First-principles data

Q: What does HSE12s give for YNi3Zn2 in Cmmm?
A: The electronic DOS in a window of about ±0.4 eV centered on the Fermi energy is 0.426 states/eV per atom.

Q: What does DFT (LDA) give for a strontium substitutional on barium in BaNb4O6 in P4/mmm (1 in 4)?
A: The electronic DOS in a window of about ±0.4 eV centered on the Fermi energy is 0.283 states/eV per atom.

Q: What does DFT-PBEsol give for Ta4NbV3W4Mo4 in Amm2?
A: The electronic DOS in a window of about ±0.4 eV centered on the Fermi energy is 0.755 states/eV per atom and the enthalpy of mixing ΔH_mix from the Cmmm end members TaNbWMo and TaVWMo is 6.632 meV per atom.

Task: estimate the DFT-PBEsol result for a neutral iridium vacancy (site 3 of 3) in La2Ir4GaAs3 in P-4m2 (30-atom cell).
Answer: electronic DOS in a window of about ±0.4 eV centered on the Fermi energy 0.533 states/eV per atom

Q: What does DFT (r2SCAN) give for ZrFe6Ge6 in P6/mmm (remark: not the ground state)?
A: The electronic DOS in a window of about ±0.4 eV centered on the Fermi energy is 0.490 states/eV per atom, the spin polarisation near the Fermi level is -13.64 % and the maximum local spin moment is 2.351 μB.
When it is measured, the ordered moment is 1.96 μB (for Fe, 2 K, powder neutron diffraction).

Q: What does DFT (r2SCAN) give for a neutral O interstitial in BaTi4S8 in R-3m (26-atom cell)?
A: The electronic DOS in a window of about ±0.4 eV centered on the Fermi energy is 0.481 states/eV per atom.

Q: What does hybrid DFT (HSE06) give for a nickel substitutional on cobalt (site 7 of 7) in Co7Cu3 in P3m1 (14.3% Ni) (remark: doubtful: the cell isn't fully relaxed)?
A: The electronic DOS in a window of about ±0.4 eV centered on the Fermi energy is 0.377 states/eV per atom, the spin polarisation near the Fermi level is -39.31 %, the total magnetic moment per cell is 12.36 μB and the maximum local spin moment is 2.130 μB.

Task: estimate the r2SCAN+SOC result for a phosphorus substitutional on boron in HfCo2B2 in I4/mmm (1 in 10).
Answer: electronic DOS in a window of about ±0.4 eV centered on the Fermi energy 0.388 states/eV per atom

Task: estimate the optB88-vdW result for a neutral thallium vacancy in Pt5TlAs in P4/mmm (28-atom cell).
Answer: electronic DOS in a window of about ±0.4 eV centered on the Fermi energy 0.518 states/eV per atom

Q: What does DFT-PBEsol give for a lutetium substitutional on platinum in Ti3Pt in Pm-3n (1 in 8)?
A: The electronic DOS in a window of about ±0.4 eV centered on the Fermi energy is 1.224 states/eV per atom.

Q: What does hybrid DFT (HSE06) give for Ta5Mo3 in P4/mmm?
A: The electronic DOS in a window of about ±0.4 eV centered on the Fermi energy is 0.793 states/eV per atom.

Q: What does WC give for a neutral platinum vacancy (next to 4 Pt and 8 Rh) in Rh2Pt3 in I4/mmm (45-atom cell)?
A: The electronic DOS in a window of about ±0.4 eV centered on the Fermi energy is 1.538 states/eV per atom.

Q: What does r2SCAN+SOC give for a neutral sulfur vacancy (site 1 of 3) in Ba3Nb2S7 in I4/mmm (24-atom cell) (remark: doubtful: the average over energy may be far from the value at the Fermi level itself, and can even change the other way)?
A: The electronic DOS in a window of about ±0.4 eV centered on the Fermi energy is 0.465 states/eV per atom.

Task: estimate the SCAN+rVV10 result for MgYSc2Zn4 in R-3m.
Answer: electronic DOS in a window of about ±0.4 eV centered on the Fermi energy 0.597 states/eV per atom

Task: estimate the v2-sregTM result for a silicon substitutional on iron (4-fold site) in ferrosoferric oxide in I41/amd (1 in 12).
Answer: electronic DOS in a window of about ±0.4 eV centered on the Fermi energy 0.553 states/eV per atom, spin polarisation near the Fermi level -68.10 %, total magnetic moment per cell 50 μB and maximum local spin moment 3.983 μB

Q: What does DFT (LDA) give for an arsenic substitutional on selenium (next to 1 Hf and 2 Ti) in a sheet of Hf2Ti2VSe10 (5% As)?
A: The electronic DOS in a window of about ±0.4 eV centered on the Fermi energy is 0.400 states/eV per atom.

Q: What does DFT (r2SCAN) give for a tin substitutional on bismuth (site 1 of 3) in ordered Hf0.25Zr0.75Bi in Pmmn (1 in 16)?
A: The electronic DOS in a window of about ±0.4 eV centered on the Fermi energy is 0.546 states/eV per atom.

Task: estimate the r2SCAN+SOC result for Ta7W5 in Cmmm.
Answer: electronic DOS in a window of about ±0.4 eV centered on the Fermi energy 0.806 states/eV per atom

Task: estimate the r2SCAN+D3(BJ)-ATM result for a neutral phosphorus vacancy in Sr4SbP2 in I-42d (28-atom cell).
Answer: electronic DOS in a window of about ±0.4 eV centered on the Fermi energy 0.451 states/eV per atom

Task: estimate the HSE12 result for a palladium substitutional on tin in Ti2Sn in P63/mmc (8.33% Pd).
Answer: electronic DOS in a window of about ±0.4 eV centered on the Fermi energy 0.443 states/eV per atom

Task: estimate the hybrid DFT (HSE06) result for a palladium substitutional on copper (13-fold site) in Ni2Cu7 in P-62m (7.14% Pd).
Answer: electronic DOS in a window of about ±0.4 eV centered on the Fermi energy 0.334 states/eV per atom

Q: What does hybrid DFT (HSE06) give for a molybdenum substitutional on iron in MnFe3Si4 in R3 (1 in 12)?
A: The electronic DOS in a window of about ±0.4 eV centered on the Fermi energy is 0.261 states/eV per atom, the spin polarisation near the Fermi level is -20.26 %, the total magnetic moment per cell is 28.43 μB and the maximum local spin moment is 2.918 μB.

Q: What does r2SCAN+SOC give for a neutral iridium vacancy in ordered Ba0.5Ca0.5IrN in P-4m2 (24-atom cell)?
A: The electronic DOS in a window of about ±0.4 eV centered on the Fermi energy is 0.257 states/eV per atom.

Q: What does hybrid DFT (HSE06) give for La2AgSi3 in Fmmm?
A: The electronic DOS in a window of about ±0.4 eV centered on the Fermi energy is 0.307 states/eV per atom.

Q: What does DFT (r2SCAN) give for Pb substituting for Ta (site 3 of 3) in Ta5W3 in P4/mmm (1 in 20)?
A: The electronic DOS in a window of about ±0.4 eV centered on the Fermi energy is 0.825 states/eV per atom.

Task: estimate the r2SCAN+SOC result for SrAu3Ge in C2/m (remark: doubtful: the average over energy may be far from the value at the Fermi level itself, and can even change the other way).
Answer: electronic DOS in a window of about ±0.4 eV centered on the Fermi energy 0.364 states/eV per atom

Task: estimate the WC result for an iron substitutional on molybdenum (site 1 of 2) in delta3-molybdenum mononitride (1 in 16).
Answer: electronic DOS in a window of about ±0.4 eV centered on the Fermi energy 0.422 states/eV per atom, spin polarisation near the Fermi level -0.37 %, total magnetic moment per cell 2.153 μB and maximum local spin moment 2.564 μB

Q: What does DFT-PBEsol give for a gold substitutional on thallium in YPdTl in P31m (1 in 9)?
A: The electronic DOS in a window of about ±0.4 eV centered on the Fermi energy is 0.619 states/eV per atom.

Q: What does DFT (r2SCAN) give for a niobium substitutional on tantalum in TiTaCo2Al4 in Pmm2 (1 in 4)?
A: The electronic DOS in a window of about ±0.4 eV centered on the Fermi energy is 0.464 states/eV per atom.

Task: estimate the hybrid DFT (HSE06) result for Ba3YSb2O9 in P-3m1.
Answer: electronic DOS in a window of about ±0.4 eV centered on the Fermi energy 0.071 states/eV per atom

Q: What does MS-PBEl give for a tin substitutional on niobium in β-niobium subcarbide in P-31m (1 in 18) (remark: doubtful: the average over energy may be far from the value at the Fermi level itself, and can even change the other way)?
A: The electronic DOS in a window of about ±0.4 eV centered on the Fermi energy is 0.452 states/eV per atom.

Q: What does DFT-PBEsol give for a neutral titanium antisite on the palladium site in TiPdCuIn in F-43m (32-atom cell)?
A: The electronic DOS in a window of about ±0.4 eV centered on the Fermi energy is 0.681 states/eV per atom.